Calculated properties

HgMg3O4 (space group Cm) by DFT (PBE) => electron effective mass 0.29 m_e
Nb2TaP3 (space group Cm), Cm chemical order, 50% hetero-pairs by DFT (PBEsol) => density 8.193 g/cm³, mean distance to the nearest neighbour 2.515 Å, lattice constant a 11.77 Å, lattice constant b 3.317 Å, lattice constant c 9.952 Å, β of the conventional cell 106.4 °
La2TiCrO7 (space group Cmc21) by PBE+U => lattice constant a 3.987 Å, lattice constant b 25.35 Å, lattice constant c 5.501 Å
NaRbH4N2 (space group Pm), at 3 GPa by HSE06@PBE => computed band gap 3.22 eV
AgTlTe2 (space group I-4m2) by PBE+SOC (remark: doubtful: it includes the strain energy of another functional's geometry) => formation energy -0.01 eV/atom [observed: formation enthalpy = -71.51 kJ/mol (298 K, EMF)]
MoWSe2Te2 (space group P3m1), -1.5% [11-20] uniaxial strain by rev-vdW-DF2 => mean transverse strain 0.280 %
Hg3Cd3SeTe5 (space group Cm), -1% [100] uniaxial strain by Stillinger-Weber (force field) => energy relative to the unstrained cell 0.503 meV/atom, uniaxial stress, positive in tension -0.481 GPa
tantalum pentoxide (space group Pmm2), uniaxially strained by +1% along [001], zero transverse strain by DFT (r2SCAN) => mean distance to the nearest neighbour 1.939 Å, shortest distance from Ta to its first shell of neighbours 1.921 Å, longest distance from Ta to its first shell of neighbours 2.387 Å
SnGeSi2O8 (space group Pmmm) by DFT (PBE) => hole mass (harmonic mean over directions) 1.422 m_e
Ga4Mn (space group Im-3m), -3% [110] uniaxial strain by DFT (PBE) => magnetic moment 0.00 μB/atom
Si5Ge7P16 (space group P1) by DFT (PBE) (remark: doubtful: the gap is so narrow that the bands may be inverted) => hole mass (harmonic mean over directions) 0.566 m_e
cubic barium zirconate (space group Pm-3m), +1% [111] uniaxial strain by HSE06@PBE => computed smallest direct gap 5.232 eV [observed: unstrained BaZrO3 (cubic perovskite, Pm-3m): smallest direct gap = 4.86 eV (UV-visible transmittance)]
Ti (space group P6/mmm) by DFT (r2SCAN) => mean Fermi velocity 2.254 10⁵ m/s
Sn2SbI (space group P-6m2) by DFT (LDA) => volume 32.3 Å³/atom
Cr2MnSb3 (space group P-3m1), +1% biaxial strain in the (0001) plane by DFT (PBEsol) => volume 19.3 Å³/atom
SnLa2SrO6 (space group P21/c), at 3 GPa by HSE06@PBE => computed band gap 3.53 eV
Ge2Y2Te5 (space group P-3m1) by hybrid DFT (HSE06) => computed band gap 1.32 eV
V2TiZrO8 (space group Cm) by DFT (PBEsol) => density 4.169 g/cm³, mean distance to the nearest neighbour 1.844 Å, lattice constant a 12.43 Å, lattice constant b 3.774 Å, lattice constant c 6.559 Å, β of the conventional cell 107.3 °
Sn2MoS2Se4 (space group P-3m1), at 4.5 GPa by DFT (LDA) (remark: doubtful) => density of states within about 0.2 eV of the Fermi level 0.209 states/eV per atom
VTi3O6 (space group R3), +1.5% [11-20] uniaxial strain by DFT (PBEsol) => lattice constant a 4.999 Å, lattice constant c 13.89 Å, density 4.767 g/cm³, mean distance to the nearest neighbour 1.977 Å, shortest distance from V to its first shell of neighbours 2.020 Å, longest distance from V to its first shell of neighbours 2.043 Å
VAuO2 (space group R-3m) by DFT (PBEsol) (remark: doubtful) => volume 13.0 Å³/atom
Ta2FeBiO8 (space group Cm), +2% [010] uniaxial strain by DFT (PBEsol) => largest spin moment on one atom 3.975 μB, energy relative to the unstrained cell 4.311 meV/atom, uniaxial stress, positive in tension 5.639 GPa
AlB2-type TiB2 (space group P6/mmm), -1% biaxial strain in the (11-20) plane by DFT (r2SCAN) => volume 8.4 Å³/atom [observed: unstrained TiB2 (P6/mmm): volume = 8.55 Å³/atom (diffraction)]
Ge11Si (space group Cm), +0.5% (010) biaxial strain by DFT (PBEsol) => longest distance from Si to its first shell of neighbours 2.430 Å, strain normal to the (010) plane -0.227 %
cubic lanthanum aluminate (space group Pm-3m), at 6 GPa by DFT (LDA) => volume 10.2 Å³/atom [observed: LaAlO3 (Pm-3m) at ambient pressure: volume = 11.11 Å³/atom (diffraction)]
InAuCuZr2 (space group Cmmm) by MACE-MPA-0 (machine-learned potential) => bulk modulus 101 GPa
In3O4 (space group Fd-3m) by r2SCAN+rVV10 => formation energy -1.70 eV/atom
SrCaO4 (space group I422), in the BaSrO4 lattice by hybrid DFT (HSE06) => computed band gap 4.20 eV
W2S3Se (space group P3m1), +1% biaxial strain in the (0001) plane, other dimensions held by GFN1-xTB (tight binding) => energy relative to the unstrained cell 2.493 meV/atom, mean in-plane stress, positive in tension 2.253 GPa
BaSrHf2O6 (space group Fm-3m) by optB88-vdW => formation energy -3.79 eV/atom
Al2ScLaO6 (space group Imm2), +1% [001] uniaxial strain by PET-OMat-S (machine-learned potential) => energy relative to the unstrained cell 1.018 meV/atom, uniaxial stress, positive in tension 3.074 GPa
MoTiTe4 (space group C2/m), +1% [010] uniaxial strain by rev-vdW-DF2 => density of states within about 0.4 eV of the Fermi level 0.733 states/eV per atom, energy relative to the unstrained cell 0.731 meV/atom, uniaxial stress, positive in tension 0.860 GPa